Calculated properties

| Formula | Space group | Case | Method | Volume per atom [Å^3/atom] | measured |
|---|---|---|---|---|---|
| CuMn2BiSe4 | Cm, no. 8 | +2% [010] uniaxial strain | PET-OMat-S (machine-learned potential) | 27 | - |
| AgCdVO4 | Pnma, no. 62 | -2.4% [001] uniaxial strain | SevenNet-0 (machine-learned potential) | 14 | unstrained AgCdVO4 (Pnma): volume 13.29 Å³/atom (diffraction) |
| α-GaN | - | +0.5% [11-20] uniaxial strain | PET-OMat-S (machine-learned potential) | 12 | unstrained GaN (P63mc): volume 11.52 Å³/atom (diffraction) |
| vacancy-ordered double perovskite Cs2SnCl6 | Fm-3m, no. 225 | - | PET-OMat-S (machine-learned potential) | 35 | volume 30.97 Å³/atom (diffraction) |